formula; space group; measured; method; lattice constant a [Å]; unit-cell edge length b [Å]; unit-cell edge length c [Å]; calculated density [g/cm³]; nearest-neighbor distance averaged over all atoms [Å]; average distance from Zr to its 8 nearest neighbors [Å]
ZrSe3; P21/m; a = 5.415, b = 3.753, c = 9.473 Å (295 K, powder X-ray diffraction, on the paper's own axes); HSE06+D3; 5.401; 3.747; 9.649; 5.626; 2.527; 2.767